formula & space group & method & result & measured \\
\hline
rubidium barium gadolinium hydride (RbBaGdH$_6$) & P$\bar{6}$2c & r2SCAN meta-GGA & theoretical density 4.62 g/cm3; formation energy with respect to competing phases 24 meV atom⁻¹; atomization energy per atom 2.86 eV atom⁻¹ & - \\
FeRuF6 & R-3 & r2SCAN+U & computed direct band gap 0.74 eV & - \\
ZnMnTiO4 & Imma & r2SCAN+U & V/N 11 Å³ per atom & - \\
Th-Bi compound ThBi$_2$ & P4/nmm & r2SCAN+rVV10 & V/N 32 Å³ per atom & volume 31.27 Å³/atom (diffraction) \\